Calculated properties

GGA-PBE gives hexagonal RbVCl$_3$ (No. 194) a mean atomic volume of 27.6 A^3/atom. As measured, it has a volume of 25.77 Å³/atom (diffraction).
r²SCAN gives trigonal ZrNb$_3$Si$_2$C$_6$ (No. 156) an E$_{form}$ of -0.12 eV per atom.
r²SCAN gives monoclinic Se (No. 12) (under 4.5 GPa) a lattice parameter a of 6.658 angstrom, a b-axis lattice constant of 3.725 angstrom, a cell length c of 5.179 angstrom, a ρ of 6.128 g/cm3, a mean NN distance of 2.626 angstrom and a minimum first-shell distance around Se of 2.606 angstrom. Measurements on Se (metallic, P3121) at ambient pressure find a density of 4.79 g/cm³ (298 K).
rev-vdW-DF2 gives hcp Sn (remark: doubtful) a mean magnitude of the group velocity on the Fermi surface of 11.53 10⁵ m/s.
GGA-PBEsol gives trigonal WReSSe$_3$ (No. 156) (remark: doubtful: it includes the strain energy of another functional's geometry) an E$_{form}$ of -0.41 eV per atom.
PBE+SOC predicts that trigonal Hf$_3$Nb$_3$Al$_2$C$_4$ (No. 156) has a density of states within about 0.4 eV of the Fermi energy of 0.323 states/eV per atom.
WC gives CaO (under 4 GPa) a calculated bandgap energy of 3.47 eV. Experiment gives CaO (NaCl type, Fm-3m) at ambient pressure a band gap of 7.0 eV (approximate value).
GGA-PBEsol gives tetragonal Li$_2$La$_2$Ti$_3$O$_{10}$ (No. 139) (under 4 GPa) a mean atomic volume of 11.0 A^3/atom.
SevenNet-0 (machine-learned potential) predicts that W2VSi6 (Fmmm) has a modulus of rigidity (Hill average) of 72.48 GPa and an E$_{Hill}$ of 195.8 GPa.
GGA-PBE gives tetragonal TlNaNiF$_4$ (No. 107) a magnetic moment of 0.29 Bohr magnetons per atom.
MACE-MPA-0+D3(BJ) (machine-learned potential) gives monoclinic In$_2$AlPAs$_2$ (No. 8) (under 4 GPa) a mean atomic volume of 24.3 A^3/atom.
r²SCAN predicts that monoclinic Zr$_6$TiGeO$_{16}$ (No. 5) (-3.6% isotropic strain within the (001) plane) has a lattice parameter a of 11.21 angstrom, a b-axis lattice constant of 4.852 angstrom, a cell length c of 10.29 angstrom, a ρ of 5.908 g/cm3, a mean NN distance of 1.946 angstrom and a minimum first-shell distance around O of 1.763 angstrom.
PET-OMat-S (machine-learned potential) gives trigonal PtCo$_2$Ni (No. 156) a mean atomic volume of 12.3 A^3/atom.
r²SCAN predicts that orthorhombic ordered Sn$_{0.75}$Ge$_{0.25}$O$_2$ (No. 65) has a mean atomic volume of 11.4 A^3/atom.
LDA predicts that BaHg2CTe (P3m1) has an E$_{form}$ of 0.19 eV per atom.
GGA-PBE gives orthorhombic TiVSi$_4$ (No. 22) (-2.4% isotropic strain within the (100) plane) a density of states within about 0.2 eV of the Fermi energy of 0.297 states/eV per atom, a strain-induced change in total energy of 20.49 meV/atom and an average in-plane stress (tensile positive) of -10.59 GPa.